Calculated properties

Compound  Space group  System  Functional  Remark  Result  measured
ordered Mg0.5Zn0.5O  R-3m  neutral Zn vacancy (V_Zn), 32-atom supercell  r2SCAN+D4  -  computed width of the largest electronic gap close to EF 3.213 eV; computed HOMO-LUMO energy gap ΔEHL 0.000 eV  Mg0.5Zn0.5O (alloy): band gap = 4.5 eV (film, metastable solid solution)
TiNbC2  R-3m  (11-20) surface, 4.6 Å film  PBEsol  -  WF 3.9 eV  -
ferroelectric NaNO2  -  -  PBE  -  ⟨ε∞⟩ 2.206; direction-averaged n(0) 1.485  refractive index = 1.631 (single crystal, at 1014 nm, greatest principal value)
Al5InAs3P3  P1  -  PBE  doubtful  conduction-band effective mass 0.32 m0  -
GaNbC2  P63mc  neutral C vacancy (V_C) (next to 3 Ga and 1 Nb), 32-atom supercell  PBEsol  -  mean outward relaxation of the nearest neighbours around the defect -0.029 angstrom; maximum host-atom displacement 0.111 angstrom  -
TaWS2Se2  P3m1  P replacing S (P_S) (next to 3 Ta), x_P = 12.5%  LDA  -  electronic density of states near the Fermi level (within about 0.4 eV) 0.362 states/eV per atom  -
(0001)-oriented delta-Al3Ni2 surface  P-3m1  19.6 Å thick film  PBE  -  electronic density of states near the Fermi level (within about 0.2 eV) 0.266 states/eV per atom  -
LaAgPb5  P4/mmm  Ca replacing La (Ca_La), on 1 of 4 sublattice sites  MACE-MPA-0 (machine-learned potential)  -  substitution energy E_sub 0.4 eV  -
(010)-oriented ordered Hf0.5Ti0.5Si surface  Pmc21  5.1 Å thick film  PBE  -  electronic density of states near the Fermi level (within about 0.2 eV) 1.112 states/eV per atom  -
AlSb  F-43m  (110) surface, 4.4 Å film  PBEsol  -  mean nearest-neighbor separation 2.621 angstrom; geometric slab thickness excluding atomic radii 2.749 angstrom; minimum distance between any two atoms 2.621 angstrom  -
SrZn2Ag  P4/mmm  -  r2SCAN  -  electronic density of states near the Fermi level (within about 0.2 eV) 0.509 states/eV per atom; mean magnitude of the group velocity on the Fermi surface 5.654 10⁵ m/s  -
Pt5ZnP  P4/mmm  neutral Pt interstitial, 28-atom cell, from the pure elements  PBEsol  doubtful: it includes the strain energy of another functional's geometry  energy of formation 2.8 eV  -
ordered Mo0.75W0.25S2  Imm2  Sb replacing Mo (Sb_Mo) (site 2 of 2), on 1 of 6 sublattice sites  rVV10  -  cell length a 3.301 angstrom; unit-cell parameter b 24.54 angstrom; unit-cell parameter c 5.720 angstrom; mean dopant-site bond length (CN = 6) 2.574 angstrom; relative change in mean atomic volume 4.070 %  -
Bi2Sb4Te9  -  neutral Te vacancy (V_Te) (site 8 of 9) in a sheet, 30-atom cell, chemical potentials of the pure elements  LDA  doubtful: it includes the strain energy of another functional's geometry  energy of formation 1.4 eV  -
(11-20)-oriented LiBiO3 surface  R-3c  8.2 Å thick film  TPSS  -  ionization potential (IP) 7.3 eV  -
BaH2  Pnma  -  r2SCAN  doubtful: it includes the strain energy of another functional's geometry  E_form -0.6 eV per atom  formation enthalpy = -40.9 kcal/mol, or -0.591 eV/atom (298 K)
(110)-oriented tetragonal AgGaS2 surface  -  6.0 Å thick film  LDA  -  ionization potential (IP) 6.2 eV  -
GeSiO4  Cmmm  N substituting for O (next to 2 Ge and 1 Si), 1 in 16  PBEsol  -  total magnetization of the cell 1 Bohr magnetons; maximum local spin moment 0.288 Bohr magnetons  -
(001)-oriented Ag2In5 surface  C2/m  21.3 Å thick film  PBEsol  -  electronic density of states near the Fermi level (within about 0.2 eV) 0.428 states/eV per atom  -
(010)-oriented In2GaN2As surface  Imm2  7.5 Å thick film  PBEsol  -  WF 4.2 eV  -
TiO2  Pnma  (001) surface, 9.0 Å film  optB88-vdW  -  computed minimum vertical band gap 2.780 eV  bulk TiO2 (anatase, I41/amd): smallest direct gap = 3.98 eV (experiment quoted from earlier work)
BaSrGaVO6  F-43m  -  PBEsol  -  largest normal-mode wavenumber at the simulation cell's Brillouin-zone center 753.7 cm⁻¹; hole conductivity effective mass (directional harmonic mean) 1.153 m0  -
(001)-oriented rutile GeO2 surface  P42/mnm  7.3 Å thick film  PBE+D3  -  ionization potential (IP) 7.1 eV  -
VRuO4  P21/c  -  SevenNet-0 (machine-learned potential)  -  lowest optical-branch frequency at the BZ center (negative for an imaginary mode) 85.86 cm⁻¹  -